DFT results

1. trigonal HfSSe (space group P3m1), -1.5% uniaxial deformation along [0001]: rev-vdW-DF2 volume 22.9 Å³ per atom
2. monoclinic W3MoTe8 (space group Pm): PBE+D3(BJ) volume 24.6 Å³ per atom
3. TiSi (space group Cmmm), +1.5% biaxial strain in the (001) plane: PBE volume 14.9 Å³ per atom
4. rhombohedral Sc2InAl2N5 (space group R-3m): PBEsol volume 10.3 Å³ per atom
5. trigonal Bi2Te (space group P-3m1), (0001)-plane biaxial strain: -0.75%: PBE+D3 volume 34.1 Å³ per atom
6. monoclinic Cd4S3Se (space group C2/m), (001)-plane biaxial strain: -1.5%: PET-OMAD-S (machine-learned potential) volume 20.0 Å³ per atom
7. Ba2ZrSnO6 (space group Fm-3m): LDA volume 13.9 Å³ per atom
8. Ruddlesden-Popper Sr2HfO4: PET-OMAD-S (machine-learned potential) volume 15.0 Å³ per atom
9. cubic SnSi2 (space group Fm-3m): GFN1-xTB (tight binding) volume 21.8 Å³ per atom
10. beta-Sn (space group I41/amd): PBEsol volume 26.9 Å³ per atom [measured: volume 27.05 Å³/atom (diffraction)]
11. La2Ni2In (space group P4/mbm): PBE volume 22.6 Å³ per atom
12. tetragonal CsRb2VF7 (space group P4/mbm): PBE+U volume 19.5 Å³ per atom